First-principles data

We ran r2SCAN on BeCPa (space group Cmcm) and found that its calculated band gap E_g is 0.00 eV.
When AsISr2 (space group R-3m) is calculated with HSE06, the calculated minimum direct energy gap is 2.37 eV, the ρ is 4.30 g/cm³ and the E_compound − E_competing phases is -54 meV atom⁻¹.
We ran r²SCAN+rVV10 on BSe2Ta2 (space group P-3m1) and found that its ΔH_f is -0.91 eV atom⁻¹.
We ran r2SCAN on HgO6TeZr (space group P312) and found that its compression modulus is 114 GPa.
We ran r2SCAN on monoclinic GaTe and found that its ion-clamped dielectric constant is 8.66. Experimentally, it has an electronic permittivity of 6.2.
We ran DD-r²SCANH on B3Li (space group I4/mcm) and found that its energy by which the lowest direct gap exceeds the band gap with the DD-r2SCANH functional is 0.00 eV.
We ran r2SCAN on ordered Mg0.5Cd0.5O (space group Pna21) and found that its ρ is 5.06 g/cm³, its E_compound − E_competing phases is 92 meV atom⁻¹ and its crystal binding energy relative to isolated atoms is 4.14 eV atom⁻¹.
When NbPb4Se2 (space group P3m1) (wavelength: 633, thickness: 10) is calculated with r²SCAN+rVV10, from the optical spectrum, the Drude plasma frequency is 5.27 eV.
When PtRb2Sb2 (space group Cmcm) is calculated with HSE06, the calculated minimum direct energy gap is 1.24 eV.
When KNbO3 (space group Pm-3m) is calculated with HSE06, the calculated band gap E_g is 2.83 eV.
We ran PBEsol on MoBeB (space group P-6m2) and found that its ρ(300 K) is 8.4 μΩ-cm.
We ran r²SCAN, of the electrons alone, at long wavelengths on Na3Mg(CO3)2Cl (space group Fd-3) and found that its real part of the refractive index is 1.513 and its birefringence Δn is 0.000. As measured, it has a refractive index of 1.514 (at 589 nm).
We ran GW (G₀W₀@r²SCAN) on I6PtRb2 (space group Fm-3m) and found that its calculated band gap E_g is 1.75 eV. In the lab, it shows a band gap of 1.33 eV (powder).
We ran HSE06 on Bi2Br2Ca (space group R-3m) and found that its calculated band gap E_g is 0.97 eV.
We ran r²SCAN with independent particles and HSE06's gap, at 589 nm on Br3Cl2Na3O4 (space group C2/m) (gap: HSE06, wavelength: 589, thickness: 500) and found that its n at 589 nm (for ħω < direct E_g) is 1.96 and its birefringence at 589 nm (if below the direct band gap) is 0.777.
When β-PtO2 (space group Pnnm) is calculated with r²SCAN+rVV10, the volume is 10.6 Å³ per atom.
When H6K2LiRh (space group P-3m1) is calculated with r²SCAN+rVV10, the volume is 13.4 Å³ per atom.
When CNTi2 (space group P4/mmm) is calculated with r2SCAN, the ρ is 5.14 g/cm³, the E_compound − E_competing phases is 0 meV atom⁻¹ and the DOS(E_F) is 0.31 per eV per atom.
We ran r²SCAN+D3 on Ba2N2Te (space group C2/m) and found that its volume is 27.5 Å³ per atom.
We ran r²SCAN+rVV10 on Br2Zr (space group P63/mmc) and found that its volume is 24.9 Å³ per atom.
When BiClO2Sr (space group Cmcm) is calculated with HSE06, the calculated band gap E_g is 4.49 eV. Experimentally, it has a band gap of 3.5 eV (powder).
We ran r2SCAN on Au4Hg3 (space group R-3m) and found that its volume is 20.8 Å³ per atom.
When KAg5Se (space group P-3) is calculated with r²SCAN+rVV10, the transport spin polarization (negative if minority spins dominate) is 0.0 %, the rms electron velocity at the Fermi level is 9.37 10⁵ m/s, the minimum directional plasma frequency is 3.14 eV, the ρ_0λ is 26.2 10⁻¹⁶ Ω m², the minimum ρλ over the transport axes is 21.7 10⁻¹⁶ Ω m² and the resistivity–mean free path product along the least favorable axis is 44.5 10⁻¹⁶ Ω m².
When AlBiO3 (space group Amm2) is calculated with r2SCAN, the ρ is 8.44 g/cm³ and the crystal binding energy relative to isolated atoms is 5.12 eV atom⁻¹. When AlBiO3 (perovskite, R3c) is measured, the density is 8.201 g/cm³ (from unit-cell volume).